Calculated properties

PW91 gives MgH$_{2}$SO$_{5}$ in C2/c, no. 15 a calculated smallest direct gap of 5.818 eV.
MACE-MPA-0 (machine-learned potential) predicts that ZrGeO$_{4}$ in P$\bar{4}$m2, no. 115 (remark: without LO-TO splitting) has a highest zone-center phonon of 670 cm⁻¹. Experiment gives ZrGeO4 (I41/a) a highest zone-centre phonon of 802 cm⁻¹ (powder, Raman spectroscopy).